Formula; Space group; System; Functional; Remark; Result; lab value
TaMo3Se7Te; P3m1; at a pressure of 4.5 GPa; r2SCAN+D3(BJ); -; relative volume change -7.340 %; -
K2NbAsO6; Fm-3m; -; DFT (r2SCAN); -; effective mass of electrons 0.34 m0; -
SrCaI4; P2/m; +2% biaxial strain in the (100) plane, other dimensions held; rev-vdW-DF2; -; minimum optical phonon frequency ω_min at the Γ point (imaginary modes negative) 33.42 1/cm; -
CoNiCuIn; Pmmm; -; DFT (PBEsol); doubtful: the cell and its end members may not have kept one structure; formation energy referenced to the P4/mmm phases of Ni2CuIn and Co2CuIn 20.32 meV/atom; -
MgZrN2; R-3m; -2% biaxial strain in the (0001) plane; DFT (PBEsol); -; "total energy per atom referenced to zero strain 15.28 meV/atom; direction-averaged in-plane stress σip (positive for tension) -10.96 GPa"; -
TiCo3Zn2; P4/mmm; -; DFT (r2SCAN); -; "electronic density of states near the Fermi level (within about 0.2 eV) 0.531 states/eV per atom; isotropic shear modulus μ (Hill approximation) 94.26 GPa; polycrystalline Young's modulus (Hill) 242.6 GPa; elastic constant C11 278.9 GPa; elastic constant C12 158.1 GPa; elastic constant C13 138.1 GPa"; -
Ta5Zn; P-62m; -; DFT (r2SCAN); -; minimum optical phonon frequency ω_min at the Γ point (imaginary modes negative) -65.93 1/cm; -
Au5Sn; C2; -; mBEEF; -; average volume per atom 17.8 Å3/atom; Au5Sn (R32): volume 17.88 Å³/atom (diffraction)
ordered PbS0.25Se0.75; P4/mmm; -; PET-OMat-S (machine-learned potential); -; average volume per atom 29.3 Å3/atom; -
MgIrCuAl; F-43m; -; WC; -; "electronic density of states near the Fermi level (within about 0.2 eV) 0.348 states/eV per atom; average band velocity magnitude at EF 8.194 10⁵ m/s"; -
Sb4Se4BrCl3; P3m1; -; rVV10; -; average volume per atom 29.2 Å3/atom; -
SrInAlTeSe3; Aem2; -; DFT (r2SCAN); -; ΔEf -1.24 eV atom⁻¹; -
In6N5As; P31m; -; r2SCAN+D3(BJ); -; ΔEf -0.10 eV atom⁻¹; -
Sn4PbTe5; I4; -; PET-OMat-S (machine-learned potential); -; average volume per atom 33.6 Å3/atom; -
ZnGa2PbN4; Pmm2; -; PET-OMat-S (machine-learned potential); -; ΔEf 0.02 eV atom⁻¹; -
Li3MoO3F3; R3; -; hybrid DFT (HSE06); -; ΔEf -2.56 eV atom⁻¹; -
CaScCu2Ga2; P-3m1; -; HSE12; -; "elastic constant C33 101.4 GPa; elastic constant C44 29.33 GPa; Poisson's ratio from the Hill-averaged bulk and shear moduli 0.218; speed of sound (longitudinal, polycrystalline) 4.966 km/s; transverse sound velocity vt of the polycrystalline aggregate 2.982 km/s; Debye temperature (elastic) 368.1 K"; -
GaAl2As3; I-4m2; -; PBE0; doubtful: the k-mesh, or the interpolation on it, may be too coarse; computed minimum direct band gap 2.698 eV; -
HfTiCN; R3m; -; PBEsol+DMFT; -; "long-time d-shell moment in the paramagnet (maximum over sites) 0.044 μ_B; largest unscreened (instantaneous) d-shell local moment 1.478 μ_B; quasiparticle mass renormalization 1.093"; -
Ti2Ru; I4/mmm; -; r2SCAN+rVV10; -; ΔEf -0.56 eV atom⁻¹; -
MgCdZnS3; P3m1; -2.4% biaxial strain in the (0001) plane; DFT (PBEsol); -; "total energy per atom referenced to zero strain 9.393 meV/atom; direction-averaged in-plane stress σip (positive for tension) -2.740 GPa"; -
Hf2AuC; R3m; -; HSE12s; -; average volume per atom 16.5 Å3/atom; -
In2Ga2AlP5; Imm2; -; GFN1-xTB (tight binding); -; minimum optical phonon frequency ω_min at the Γ point (imaginary modes negative) 54.53 1/cm; -
MoCo2; Cmcm; at 15 GPa; DFT (PBEsol); without LO-TO splitting; top zone-centre optical mode 326 1/cm; -